Computed values

When TeZn in #186 (+1% uniaxial strain parallel to [0001]) is calculated with Stillinger-Weber (force field), the cell volume per atom is 28.5 Å³ per atom. In the lab, unstrained TeZn (F-43m) shows a volume of 28.08 Å³/atom (diffraction).
We ran GFN1-xTB (tight binding) on ReS4Se4W3 in #156 (remark: doubtful: it relaxed to a cell whose proportions differ from the given one's by over 8%) and found that its cell volume per atom is 18.0 Å³ per atom.
We ran DFT (PBEsol) on α-GeTe in R3m (+1.5% biaxial strain in the (0001) plane) and found that its cell volume per atom is 26.6 Å³ per atom. In the lab, unstrained GeTe (Fm-3m) shows a volume of 26.81 Å³/atom (diffraction).
We ran DFT (PBEsol) on FeMg3O8Si2 in #26 (+0.75% uniaxial strain parallel to [010]) and found that its cell volume per atom is 10.5 Å³ per atom.
When CoFe4Pt5 in #123 is calculated with DFT (PBEsol), the cell volume per atom is 13.3 Å³ per atom.
We ran rev-vdW-DF2 on InGa3Se4 in Cm (+0.8% biaxial strain in the (100) plane) and found that its cell volume per atom is 26.4 Å³ per atom.
When Sn2SeTe in R-3m is calculated with DFT (PBE), the cell volume per atom is 30.3 Å³ per atom.
We ran PBE+D3 on BiCs2I6Na in #139 and found that its cell volume per atom is 47.5 Å³ per atom.
We ran DFT (r2SCAN) on A15 Cr3Ir (+1.6% uniaxial strain parallel to [110]) and found that its cell volume per atom is 12.3 Å³ per atom. Experiment gives unstrained Cr3Ir (Pm-3n) a volume of 12.71 Å³/atom (diffraction).
We ran PET-OMAD-S (machine-learned potential) on Al2AsSb in R3m (+1% biaxial strain in the (11-20) plane) and found that its cell volume per atom is 26.3 Å³ per atom.
When Sn2SSe in C2/m is calculated with DFT (PBEsol), the cell volume per atom is 24.9 Å³ per atom.
We ran PET-MAD-S 1.6+D3(BJ) (machine-learned potential) on alpha-Si3N4 in P31c (+1.6% biaxial strain in the (11-20) plane) and found that its cell volume per atom is 10.6 Å³ per atom. Measurements on unstrained Si3N4 (P31c) find a volume of 10.49 Å³/atom (diffraction).
We ran MACE-MPA-0 (machine-learned potential) on LuO8Ta2Y in #5 and found that its cell volume per atom is 12.3 Å³ per atom.
When CdInO4Sc in #74 (+3% uniaxial strain parallel to [100]) is calculated with MACE-MPA-0 (machine-learned potential), the cell volume per atom is 14.1 Å³ per atom.
We ran optB88-vdW on Li2Se4SnZn in #82 (+1% (001) biaxial strain) and found that its cell volume per atom is 25.5 Å³ per atom. In the lab, unstrained Li2Se4SnZn (Pc) shows a volume of 24.45 Å³/atom (296 K, diffraction).
We ran DFT (PBEsol) on rutile O2Ti (-1% uniaxial strain parallel to [001]) and found that its cell volume per atom is 10.3 Å³ per atom. As measured, unstrained O2Ti (P42/mnm) has a volume of 10.41 Å³/atom (diffraction).
When Hf3Zr2CN4 in Immm (+2.4% biaxial strain in the (001) plane) is calculated with DFT (PBEsol), the cell volume per atom is 12.1 Å³ per atom.
When NbSe8W3 in #25 is calculated with rev-vdW-DF2, the cell volume per atom is 20.9 Å³ per atom.
When AlAsBiIn in #160 is calculated with DFT (LDA), the cell volume per atom is 29.1 Å³ per atom.
When TaW6 in #12 (-1.2% (001) biaxial strain) is calculated with EAM (force field), the cell volume per atom is 15.9 Å³ per atom.
We ran PET-OMAD-S (machine-learned potential) on Sc2Pt3Si2 in Pbam (+1.5% biaxial strain in the (010) plane) and found that its cell volume per atom is 16.1 Å³ per atom. Experiment gives unstrained Sc2Pt3Si2 (Pbam) a volume of 15.87 Å³/atom (298 K, diffraction).
When Ru2HgSi in P4/mmm (-2.4% uniaxial strain along [110]) is calculated with DFT (PBEsol), the cell volume per atom is 14.4 Å³ per atom.
We ran DFT (PBE) on NbO4Ta in #65 (at 12 gigapascals) and found that its cell volume per atom is 11.4 Å³ per atom.
We ran SevenNet-l3i5 (machine-learned potential) on B7N6Sb in I-4m2 and found that its cell volume per atom is 7.3 Å³ per atom.